Simulation summary

Hf3Se2 (space group I4/mmm) was studied in r2SCAN+rVV10, where its density of states within about 0.2 eV of the Fermi energy equals 0.290 states/eV per atom.
Pt<sub>2</sub>TiSe<sub>6</sub> (space group P-3m1, no. 164) (at 2 GPa) was studied in r2SCAN, where its density of states within about 0.2 eV of the Fermi energy equals 0.226 states/eV per atom.
Hf2AlC (space group R3m) was studied in optB88-vdW, where its density of states within about 0.2 eV of the Fermi energy equals 0.299 states/eV per atom and its mean Fermi velocity ⟨v<sub>F</sub>⟩ equals 5.219 10⁵ m/s.
In<sub>2</sub>SbTe (space group P4/mmm, no. 123) was studied in WC, where its density of states within about 0.2 eV of the Fermi energy equals 0.362 states/eV per atom and its mean Fermi velocity ⟨v<sub>F</sub>⟩ equals 9.343 10⁵ m/s.
Al<sub>2</sub>CuTi<sub>3</sub> (space group P3m1, no. 156) was studied in LDA (VWN), where its density of states within about 0.2 eV of the Fermi energy equals 0.988 states/eV per atom.
Within LAK, Mn2N (space group P63/mmc) (at 2 GPa) is found to have a density of states within about 0.2 eV of the Fermi energy of 0.875 states/eV per atom.
Within OFR2, SnRu<sub>2</sub>Mn (space group Fm-3m, no. 225) (remark: not the ground state) is found to have a density of states within about 0.2 eV of the Fermi energy of 0.762 states/eV per atom, a mean Fermi velocity ⟨v<sub>F</sub>⟩ of 2.780 10⁵ m/s, a spin polarization near the Fermi level of 89.09 % and a largest single-site spin moment (m<sub>max</sub>) of 3.184 μB. In experiments on it, the ordered moment is 3.4 μB (for Mn, 15 K, neutron powder diffraction).
Within r2SCAN+rVV10, AgCuY (space group C2/m, no. 12) is found to have a density of states within about 0.2 eV of the Fermi energy of 0.472 states/eV per atom.